DFT results

formula; symmetry; system; method; remark; result; observed
Nb4Mn; I4/m; +2% biaxial strain in the (001) plane; r²SCAN+rVV10; -; volume 16.7 Å³/atom; -
beta-Mg2P2O7; C2/m; -; MACE-MPA-0 (machine-learned potential); -; volume 11.0 Å³/atom; volume 10.69 Å³/atom (diffraction)
orthorhombic Au1 Sn2; Pnnm; under biaxial strain of +4.5% in the (010) plane; BEEF-vdW; "doubtful: it relaxed to a cell whose proportions differ from the given one's by over 8%; without LO-TO splitting"; highest zone-center phonon frequency 135 cm-1; -
cubic Au1 Ir1 V6; Pm3̄; -; MACE-MPA-0 (machine-learned potential); -; "longitudinal speed of sound in a polycrystal 5.346 km/s; transverse speed of sound in a polycrystal 2.786 km/s; elastic Debye temperature 385.2 K"; -